DFT results

Ba₃SrAs₃ in P2₁3, No. 198 by r2SCAN+rVV10 -> formation enthalpy -1.31 eV per atom
MnCoIrAl in F4̄3m, No. 216 by r2SCAN (remark: metallic, and in good metals electrons carry most of the heat) -> bulk modulus divided by modulus of rigidity 1.85, longitudinal sound velocity 5.49 km/s, transverse acoustic velocity 3.08 km/s, average speed of sound 3.43 km/s, Debye temperature 434 K, minimum lattice contribution to the thermal conductivity 1.2 W/(m·K)
C₁₀H₄Fe₂O₇S in P1̄, No. 2 by r2SCAN+rVV10 -> V/N 12.7 Å3/atom; vs observed: volume 14.08 Å³/atom (298 K, diffraction)
CsHB₂P₂O₉ in P2₁/c, No. 14 by HSE06 -> calculated band gap 7.90 eV